Computed values

Crystal  Symmetry  Case  Functional  Remark  Formation energy per atom [eV atom⁻¹]  expt.
LaSiGeNbO₈  I4̄m2  -  MACE-MPA-0 (machine-learned potential)  -  -2.64  -
MoSe₂  P2₁/m  2D form, 1 ML  rev-vdW-DF2  -  -0.50  -
MgSiP₂  Pna2₁  -  r²SCAN  doubtful: it includes the strain energy of another functional's geometry  -0.52  -
Si₅C₃Ge₂  I4̄m2  -  r²SCAN  -  0.21  -
Sb₂Ge₃O₉  P6₃/m  2D form, 1 ML  rev-vdW-DF2  -  -1.53  -
Mg5Zn2O7  C2/m  -  PBE+D3  doubtful: it includes the strain energy of another functional's geometry  -2.26  -
TaW₃S₈  P6̄m2  -  PBE+D3(BJ)  -  -1.01  -
TiV₃Pd₄Si₄  Pm  -  GGA-PBEsol  -  -0.65  -
TaMoCN  P3m1  -  GGA-PBEsol  -  -0.56  -
ordered Zr₀.₅Ti₀.₅N  R3̄m  -  GGA-PBE  -  -1.70  -
YScTaNbO₈  P2  -  GGA-PBE  doubtful: it includes the strain energy of another functional's geometry  -3.12  -
ordered Ba₂Zr₀.₅Ti₀.₅SnO₆  I4/mmm  -  MS2  doubtful: it includes the strain energy of another functional's geometry  -2.92  -
Ca₂GaTaO₆  I4/m  -  SevenNet-0 (machine-learned potential)  -  -2.78  -
ordered Sn₀.₅Si₀.₅Pb  P3m1  -  WC  -  0.38  -
Li₂CrO₄  Cmcm  -  GGA-PBEsol  -  -2.06  Li2CrO4 (R-3): formation enthalpy -1389 kJ/mol (298.15 K, National Bureau of Standards evaluation of thermochemical measurements)
Ta₃B₂  P4/mbm  -  rSCAN  doubtful: it includes the strain energy of another functional's geometry  -0.73  -
Nb3VC2  P3m1  -  r²SCAN  -  -0.57  -
Ni₃Al₄  R3̄m  -  GGA-PBEsol  -  -0.22  -
InBi  P6₃/mmc  -  GGA-PBE  -  0.08  -
ScPd5I2  I4/mmm  sheet, 1 layer  PBE+D3(BJ)  -  -0.54  -
In₂Ga₄As₃P₃  Cm  -  r²SCAN  -  -0.43  -
Mg2SiO4  Fd-3m  -  PBE+D3(BJ)  -  -2.89  formation enthalpy -2130 kJ/mol (298.15 K)
ferroelectric orthorhombic ZrO₂  -  -  GGA-PBEsol  doubtful: it includes the strain energy of another functional's geometry  -3.55  ZrO2 (P21/c): formation enthalpy -1101 kJ/mol (at 298.15 K)
Sc2Ge2Se5  P-3m1  -  PET-MAD-S 1.6 (machine-learned potential)  doubtful: it includes the strain energy of another functional's geometry  -1.10  -
ordered Si₀.₅Ge₀.₅C  P31m  -  WC  doubtful: it includes the strain energy of another functional's geometry  0.30  -
ordered Sb₂S₁.₅Te₁.₅  Cm  -  r²SCAN+D4  doubtful: it includes the strain energy of another functional's geometry  -0.16  -
SrBiS₂F  P4/nmm  2D form, 1 ML  r²SCAN+D3(BJ)  -  -2.01  -
B₆N₃SbP₂  P31m  -  GGA-PBE  -  0.16  -
zinc-blende InSb  F-43m  -  LDA  doubtful: it includes the strain energy of another functional's geometry  -0.06  formation enthalpy -30.5 kJ/mol (cubic, 298 K)
PdPtSe₂S₂  P1̄  -  GGA-PBEsol  -  -0.29  -
KMgSb  P6₃mc  -  GGA-PBEsol  -  -0.38  -
rhombohedral GeSe  -  -  GGA-PBEsol  -  -0.26  GeSe (Pnma): formation enthalpy -50.3 kJ/mol (298.15 K, fluorine combustion calorimetry)